Q: What does r²SCAN give for Al3PNSb (space group P3m1, trigonal)?
A: The mass per unit volume is 3.543 g cm⁻³, the average nearest-neighbor distance is 2.213 Å, the lattice parameter a is 3.758 Å, the length of lattice vector c is 18.98 Å and the average of the 4 shortest interatomic distances from the N site is 2.131 Å.

Q: What does HSE give for beta-cristobalite-type GeO2 (space group I-42d, tetragonal)?
A: The mass per unit volume is 3.493 g cm⁻³, the average nearest-neighbor distance is 1.737 Å, the lattice parameter a is 5.121 Å, the length of lattice vector c is 7.586 Å and the average of the 4 shortest interatomic distances from the Ge site is 1.737 Å.
As measured, GeO2 (α, tetragonal, P42/mnm) has a density of 6.239 g/cm³ (293 K).

Q: What does HSE give for Ra2Mg4Se3S3 (space group C2)?
A: The mass per unit volume is 4.801 g cm⁻³, the average nearest-neighbor distance is 2.676 Å, the lattice parameter a is 6.839 Å, the unit cell dimension b is 13.41 Å, the length of lattice vector c is 6.839 Å and the conventional unit-cell parameter β is 103.2 deg.

Q: What does r²SCAN give for WRu4Al3 (space group P4/mmm, tetragonal)?
A: The mass per unit volume is 10.16 g cm⁻³, the average nearest-neighbor distance is 2.607 Å, the lattice parameter a is 4.259 Å, the length of lattice vector c is 6.027 Å and the average of the 8 shortest interatomic distances from the W site is 2.612 Å.

Task: estimate the GGA-PBEsol result for Au3Si (space group I4/mcm, tetragonal).
Answer: mass per unit volume 15.44 g cm⁻³, average nearest-neighbor distance 2.624 Å, lattice parameter a 5.628 Å, length of lattice vector c 8.404 Å and mean radius of the first coordination shell around the gold site 2.916 Å

Q: What does r²SCAN give for Mo4WRu3 (space group P4/mmm, tetragonal)?
A: The mass per unit volume is 11.99 g cm⁻³, the average nearest-neighbor distance is 2.684 Å, the lattice parameter a is 3.200 Å, the length of lattice vector c is 11.78 Å and the mean radius of the first coordination shell around the molybdenum site is 2.818 Å.

Task: estimate the GGA-PBEsol result for Cs3AsO4 (space group P6_3, hexagonal).
Answer: mass per unit volume 3.865 g cm⁻³, average nearest-neighbor distance 2.122 Å and average of the 3 shortest interatomic distances from the Cs site 2.920 Å

Task: estimate the r²SCAN result for BiCuOTe (space group P4/nmm).
Answer: mass per unit volume 8.826 g cm⁻³, average nearest-neighbor distance 2.501 Å, lattice parameter a 4.030 Å, length of lattice vector c 9.641 Å and average of the 4 shortest interatomic distances from the Bi site 2.355 Å
In the lab, BiCuOTe (P4/nmm) shows a = 4.04, c = 9.52 Å (powder).

Task: estimate the r²SCAN result for Ta2TiVSi4 (space group Pmm2).
Answer: mass per unit volume 7.990 g cm⁻³, average nearest-neighbor distance 2.603 Å, lattice parameter a 3.036 Å, unit cell dimension b 8.090 Å and average of the 12 shortest interatomic distances from the V site 2.750 Å

Task: estimate the r²SCAN result for YRh3Ga2 (space group P6/mmm, hexagonal).
Answer: mass per unit volume 8.827 g cm⁻³, average nearest-neighbor distance 2.599 Å, lattice parameter a 5.559 Å, length of lattice vector c 3.775 Å and average of the 20 shortest interatomic distances from the Y site 3.356 Å

Q: What does r²SCAN give for BaSI (space group Immm, orthorhombic)?
A: The mass per unit volume is 4.120 g cm⁻³, the average nearest-neighbor distance is 2.946 Å, the lattice parameter a is 4.553 Å, the unit cell dimension b is 6.869 Å, the length of lattice vector c is 15.28 Å and the mean radius of the first coordination shell around the sulfur site is 2.113 Å.

Task: estimate the r²SCAN result for Ni2PdO4 (space group Cmmm, orthorhombic) (remark: not the ground state).
Answer: mass per unit volume 6.391 g cm⁻³, average nearest-neighbor distance 2.025 Å, lattice parameter a 5.891 Å, unit cell dimension b 8.464 Å, length of lattice vector c 2.999 Å and average distance from Ni to its 6 nearest neighbors 2.111 Å

Q: What does HSE give for AuIrTe2 (space group R-3m, rhombohedral) (remark: doubtful: two programs disagree under PBEsol)?
A: The mass per unit volume is 9.883 g cm⁻³.

Task: estimate the r²SCAN result for YNbP2 (space group R-3m).
Answer: mass per unit volume 5.334 g cm⁻³, average nearest-neighbor distance 2.625 Å, lattice parameter a 3.751 Å, length of lattice vector c 18.69 Å and average of the 6 shortest interatomic distances from the Nb site 2.579 Å

Task: estimate the r²SCAN result for LuInNb2O8 (space group Cm, monoclinic).
Answer: mass per unit volume 5.745 g cm⁻³, average nearest-neighbor distance 1.951 Å, lattice parameter a 13.24 Å, unit cell dimension b 3.925 Å, length of lattice vector c 7.019 Å and conventional unit-cell parameter β 106.9 deg

Task: estimate the HSE06+D3 result for Cd2Al2S2Se3 (space group P-3m1, trigonal).
Answer: mass per unit volume 4.585 g cm⁻³, average nearest-neighbor distance 2.409 Å, lattice parameter a 3.889 Å, length of lattice vector c 16.03 Å and average of the 6 shortest interatomic distances from the Cd site 2.729 Å

Task: estimate the r²SCAN result for LaRhAsO (space group P4/nmm, tetragonal).
Answer: mass per unit volume 7.572 g cm⁻³, average nearest-neighbor distance 2.413 Å, lattice parameter a 4.116 Å, length of lattice vector c 8.614 Å and average of the 4 shortest interatomic distances from the Rh site 2.443 Å
Experimentally, LaRhAsO (P4/nmm) has a = 4.123 Å.

Q: What does r²SCAN give for Cd3Mg3S4Te2 (space group P3m1, trigonal)?
A: The mass per unit volume is 4.022 g cm⁻³, the average nearest-neighbor distance is 2.526 Å, the lattice parameter a is 4.259 Å, the length of lattice vector c is 20.86 Å and the average of the 4 shortest interatomic distances from the Mg site is 2.604 Å.

Q: What does HSE give for Cs2KAlCl6 (space group Fm-3m, cubic)?
A: The mass per unit volume is 2.934 g cm⁻³, the average nearest-neighbor distance is 2.698 Å, the lattice parameter a is 10.72 Å and the average of the 6 shortest interatomic distances from the Al site is 2.334 Å.

Task: estimate the r²SCAN result for Hf2Si2SeS (space group P4mm).
Answer: mass per unit volume 8.338 g cm⁻³, average nearest-neighbor distance 2.640 Å, lattice parameter a 3.567 Å, length of lattice vector c 8.205 Å and average of the 8 shortest interatomic distances from the Si site 2.649 Å

Task: estimate the GGA-PBEsol result for NbZr4Zn3 (space group P4/mmm, tetragonal).
Answer: mass per unit volume 7.394 g cm⁻³, average nearest-neighbor distance 2.876 Å, lattice parameter a 3.369 Å, length of lattice vector c 12.94 Å and average of the 12 shortest interatomic distances from the Nb site 3.035 Å

Q: What does r²SCAN give for LaHgHfAs3 (space group P2_1/m, monoclinic)?
A: The mass per unit volume is 8.738 g cm⁻³, the average nearest-neighbor distance is 2.734 Å, the lattice parameter a is 7.849 Å, the unit cell dimension b is 3.973 Å, the length of lattice vector c is 9.325 Å and the conventional unit-cell parameter β is 103.8 deg.

Task: estimate the r²SCAN result for TaPt (space group P4/nmm).
Answer: mass per unit volume 18.69 g cm⁻³, average nearest-neighbor distance 2.691 Å, lattice parameter a 3.345 Å, length of lattice vector c 5.970 Å and minimum distance from Pt to any other atom 2.691 Å

Q: What does HSE give for Na3TeF (space group Pm-3m, cubic) (-1.6% biaxial strain in the (001) plane)?
A: The mass per unit volume is 3.559 g cm⁻³, the average nearest-neighbor distance is 2.508 Å, the shortest Te nearest-neighbour distance is 3.261 Å, the d_max from Te to its first coordination shell is 3.303 Å and the out-of-plane strain ε⊥ for the (001) orientation is 0.920 %.

Q: What does r²SCAN give for Ti3Ag4 (space group I4/mmm, tetragonal)?
A: The mass per unit volume is 8.077 g cm⁻³, the average nearest-neighbor distance is 2.792 Å, the lattice parameter a is 3.312 Å, the length of lattice vector c is 21.56 Å and the mean radius of the first coordination shell around the silver site is 2.923 Å.

Q: What does HSE give for La2TiInO6 (space group R-3, rhombohedral)?
A: The mass per unit volume is 6.760 g cm⁻³, the average nearest-neighbor distance is 2.115 Å, the lattice parameter a is 5.809 Å, the length of lattice vector c is 13.53 Å and the average of the 6 shortest interatomic distances from the Ti site is 2.041 Å.

Task: estimate the r²SCAN result for YNb3Al8 (space group R3m, rhombohedral).
Answer: mass per unit volume 4.804 g cm⁻³, average nearest-neighbor distance 2.715 Å, lattice parameter a 5.212 Å, length of lattice vector c 25.72 Å and average of the 16 shortest interatomic distances from the Nb site 3.085 Å

Q: What does GGA-PBEsol give for Ba2InTaO6 (space group Fm-3m)?
A: The mass per unit volume is 7.808 g cm⁻³, the average nearest-neighbor distance is 2.191 Å, the lattice parameter a is 8.276 Å and the average of the 6 shortest interatomic distances from the In site is 2.152 Å.
In the lab, it shows a = 8.281 Å.

Q: What does r²SCAN give for Sr3SSe2 (space group Immm)?
A: The mass per unit volume is 4.211 g cm⁻³, the average nearest-neighbor distance is 3.074 Å, the lattice parameter a is 4.378 Å, the unit cell dimension b is 6.203 Å, the length of lattice vector c is 13.15 Å and the average of the 6 shortest interatomic distances from the Sr site is 3.099 Å.

Q: What does r²SCAN give for SrPd2Al (space group P63/mmc)?
A: The mass per unit volume is 6.182 g cm⁻³, the average nearest-neighbor distance is 2.740 Å, the lattice parameter a is 4.341 Å, the length of lattice vector c is 10.78 Å and the average of the 14 shortest interatomic distances from the Sr site is 3.453 Å.

Q: What does r²SCAN give for Hf3Ta3Sn2 (space group R32, rhombohedral)?
A: The mass per unit volume is 13.61 g cm⁻³, the average nearest-neighbor distance is 2.794 Å, the lattice parameter a is 7.560 Å, the length of lattice vector c is 9.733 Å, the average distance from Hf to its 14 nearest neighbors is 3.170 Å and the average distance from Ta to its 14 nearest neighbors is 3.154 Å.

Task: estimate the GGA-PBEsol result for MgSiO3 ilmenite.
Answer: mass per unit volume 3.773 g cm⁻³, average nearest-neighbor distance 1.818 Å, lattice parameter a 4.748 Å, length of lattice vector c 13.58 Å and average of the 6 shortest interatomic distances from the Si site 1.803 Å
Experimentally, it has a density of 3.8 g/cm³ (akimotoite) and a = 4.729, c = 13.559 Å (diffraction).